Computed values

- trigonal InSe$_{3}$Si (P$\bar{3}$1m): r²SCAN+rVV10 V/N 25.0 Å3/atom
- monoclinic cadmium zinc telluride (Cd$_{2}$ZnTe$_{3}$) (Cc): HSEsol V/N 31.8 Å3/atom
- rhombohedral lithium titanium oxide (Li$_{3}$Ti$_{4}$O$_{8}$) (R$\bar{3}$m): DFT-r2SCAN V/N 9.7 Å3/atom
- Cs2VCl6 (Fm-3m): DFT-r2SCAN V/N 30.4 Å3/atom
- rhombohedral magnesium gallium selenide (Mg$_{3}$Ga$_{2}$Se$_{6}$) (R3): DFT-r2SCAN V/N 26.5 Å3/atom
- orthorhombic Cu$_{2}$GeSe$_{2}$Te (Imm2): DFT-r2SCAN V/N 23.2 Å3/atom
- antiperovskite OSnSr$_{3}$: DFT-r2SCAN V/N 27.3 Å3/atom
- ScFe2B2 (Cmmm): DFT-r2SCAN V/N 10.5 Å3/atom
- monoclinic samarium zirconium fluoride (SmZrF$_{7}$) (P2$_{1}$): DFT-r2SCAN V/N 16.2 Å3/atom; vs measured: volume 15.87 Å³/atom (diffraction)
- tetragonal calcium manganese carbide (CaMnC) (P4$_{2}$/nnm): DFT-r2SCAN V/N 17.5 Å3/atom
- monoclinic gallium molybdenum oxide (GaMoO$_{3}$) (C2/c): r²SCAN+U V/N 13.0 Å3/atom
- ThSb (Fm-3m): r²SCAN+rVV10 V/N 32.0 Å3/atom; vs measured: volume 31.52 Å³/atom (diffraction)
- tetragonal BaU$_{2}$O$_{7}$ (barium diuranate) (I4$_{1}$/amd): DFT-r2SCAN V/N 15.4 Å3/atom
- tetragonal terbium silver telluride (TbAgTe$_{2}$) (P$\bar{4}$2$_{1}$m): r²SCANh V/N 30.0 Å3/atom
- cubic barium zirconium sulfide (Ba$_{6}$ZrS$_{8}$) (Fm$\bar{3}$m): DFT-r2SCAN V/N 33.2 Å3/atom
- monoclinic AsSe$_{2}$ (C2): r²SCAN+D4 V/N 27.0 Å3/atom